Calculated properties

Q: What does LDA (VWN) give for the (111) face of Au (gold) (space group Fm$\bar{3}$m) (21.6 Å film)?
A: The near-Fermi-level density of states (DOS, window half-width ≈ 0.2 eV) is 0.312 states/eV per atom.

Task: estimate the r2SCAN+rVV10 result for a sheet of BiSbSeTe2 (space group P21/m) (1 layer).
Answer: E$_{vac}$ − E$_{VBM}$ 5.45 eV

Task: estimate the PBE+D3 result for Sb substituting for Te in Sn2SSe2Te (space group P3m1) (under -1% of biaxial strain in the (0001) plane (on the ordered crystal's own axes), 1 in 4).
Answer: near-Fermi-level density of states (DOS, window half-width ≈ 0.4 eV) 0.288 states/eV per atom

Q: What does r²SCAN give for a neutral Ti vacancy in TiWAl6 (space group Cmmm) (32-atom cell)?
A: The average outward breathing displacement of the defect's nearest neighbours is -0.014 Å and the maximum displacement of a host atom from its unrelaxed position is 0.119 Å.

Task: estimate the WC result for the (111) face of L12 Fe$_3$Pd (space group Pm$\bar{3}$m) (4.3 Å film).
Answer: magnetic moment per atom 2.26 μB per atom

Q: What does PBEsol give for silicon incorporated on the gallium sublattice in Zr$_2$Ga (space group I4/mcm) (1 in 8)?
A: The near-Fermi-level density of states (DOS, window half-width ≈ 0.4 eV) is 0.921 states/eV per atom.

Q: What does PET-OMAD-S (machine-learned potential) give for Ta$_3$Nb (space group Fm$\bar{3}$m)?
A: The shear modulus (VRH average) is 22.97 GPa, the aggregate Young's modulus Y (VRH) is 65.93 GPa, the largest normal-mode wavenumber at the simulation cell's Brillouin-zone center is 183.1 cm^-1, the enthalpy of mixing ΔH$_{mix}$ with respect to pure Im$\bar{3}$m tantalum and Im$\bar{3}$m niobium is 3.872 meV atom⁻¹, the Poisson's ratio ν$_H$ in the Hill approximation is 0.435 and the polycrystalline longitudinal elastic wave velocity v$_l$ is 3.650 km/s.

Q: What does MACE-MPA-0 (machine-learned potential) give for In$_3$GaSb$_4$ (space group P$\bar{4}$3m)?
A: The atomic volume is 34.4 Å³ per atom.

Task: estimate the HSE06@PBE result for the (010) face of In$_3$GaP$_4$ (space group Cm) (6.1 Å film).
Answer: E$_{vac}$ − E$_{VBM}$ 5.91 eV

Q: What does MACE-MPA-0 (machine-learned potential) give for a neutral vacancy on the silicon sublattice in GeSiO$_4$ (space group P$\bar{4}$2$_1$m) (24-atom cell, from the pure elements)?
A: The energy of formation is 13.56 eV.

Task: estimate the PBE+D3(BJ) result for arsenic incorporated on the sulfur sublattice (site 2 of 3) in Na$_2$Sr$_2$CS (space group P$\bar{6}$) (1 in 6) (remark: doubtful).
Answer: net spin magnetisation per cell 1 μ_B

Q: What does PBE give for the (10$\bar{1}$0) face of NiAs-type chromium(II) selenide (space group P6$_3$/mmc) (9.8 Å film) (remark: not the ground state)?
A: The vacuum work function is 4.59 eV.

Task: estimate the PBEsol result for a 2D sheet of As$_2$S$_3$ (arsenic trisulfide).
Answer: average electron effective mass 0.90 m₀

Q: What does PBEsol give for Th (thorium) (space group Fm$\bar{3}$m)?
A: The atomic volume is 30.2 Å³ per atom.
Experiment gives it a volume of 32.86 Å³/atom (diffraction).

Q: What does PBE+D3(BJ) give for CdMgCl4 (space group C2/m)?
A: The compression modulus is 23 GPa.

Q: What does PBEsol give for the (11$\bar{2}$0) face of CdHg$_2$S$_3$ (space group P3m1) (8.3 Å film)?
A: The average nearest-neighbor distance ⟨d$_{NN}$⟩ is 2.471 Å, the film thickness (nucleus to nucleus) is 6.685 Å and the shortest interatomic distance d$_{min}$ is 2.462 Å.

Q: What does MACE-MPA-0 (machine-learned potential) give for CoCu$_2$ (space group Fm$\bar{3}$m)?
A: The atomic volume is 14.6 Å³ per atom.

Q: What does PBEsol give for a (110) slab of InAs (indium arsenide) (about 9 Å thick, with N for the outermost As)?
A: The calculated smallest direct gap is 0.153 eV.

Task: estimate the PBE result for a neutral vacancy on the gallium sublattice in zinc-blende gallium phosphide (space group F$\bar{4}$3m) (32-atom cell).
Answer: average outward breathing displacement of the defect's nearest neighbours -0.103 Å and maximum displacement of a host atom from its unrelaxed position 0.103 Å

Q: What does PBE give for Si substituting for B in BP (space group I-4m2) (under +1.5% of biaxial strain in the (001) plane, 1 in 16)?
A: The lattice constant a is 3.264 Å, the c is 4.578 Å, the average distance from the dopant site to its 4 nearest neighbors is 2.196 Å and the relative change in volume per atom is 1.308 %.

Task: estimate the HSE06 result for a 2D sheet of ZrSnS$_2$Se$_2$ (space group Pm) (2 layers).
Answer: calculated energy band gap 0.44 eV

Q: What does SevenNet-0+D3(BJ) (machine-learned potential) give for a neutral vacancy on the selenium sublattice (site 3 of 3) in Mo$_2$Se$_3$Te (space group P3m1) (under -1.5% of biaxial strain in the (0001) plane, 24-atom cell, from the pure elements)?
A: The energy of formation is 2.90 eV.

Q: What does LDA give for zinc-blende gallium antimonide?
A: The atomic volume is 27.8 Å³ per atom.

Q: What does PBE give for the (11$\bar{2}$0) face of LiGaTe$_2$ (lithium gallium telluride) (space group R3m) (6.6 Å film)?
A: The calculated energy band gap is 1.12 eV.
In experiments on bulk LiGaTe2 (chalcopyrite, I-42d), the band gap is 2.31 eV.